First-principles data

Q: What does hybrid DFT (HSE06) give for CdSb4Te7 [P-3m1] (lattice fixed to that of MgSb4Te7)?
A: The calculated direct band gap is 0.504 eV.

Task: estimate the HSEsol result for scheelite-type CaMoO4 [I41/a] (+1.6% biaxial strain in the (100) plane).
Answer: calculated direct band gap 4.971 eV
When unstrained CaMoO4 (I41/a) is measured, the band gap is 3.87 eV (powder, optical band gap).

Task: estimate the evGW0@r²SCAN result for beta-acetonitrile (C2H3N) (at 3 GPa).
Answer: calculated direct band gap 10.61 eV

Task: estimate the hybrid DFT (HSE06) result for Sn3Ge2Si7 [P3m1] (-1% isotropic strain within the (11-20) plane).
Answer: calculated direct band gap 0.677 eV

Task: estimate the AK13 result for Y3TaO7 [Cmcm].
Answer: calculated direct band gap 4.185 eV

Task: estimate the AM05 result for SnSO3 [P21/m] (on the lattice of PbSO3).
Answer: calculated direct band gap 2.708 eV

Task: estimate the hybrid DFT (HSE06) result for CaSnS3 [Cmcm].
Answer: calculated direct band gap 1.465 eV
Experiment gives CaSnS3 (orthorhombic, Pnma) a band gap of 1.72 eV (film).

Task: estimate the hybrid DFT (HSE06) result for Sr2AlNbO6 (strontium aluminum niobate) [P4/mmm] (+1% [001] uniaxial strain).
Answer: calculated direct band gap 2.560 eV, energy difference ΔE with respect to the unstrained lattice 0.775 meV/atom and uniaxial stress σ (positive in tension) 2.249 GPa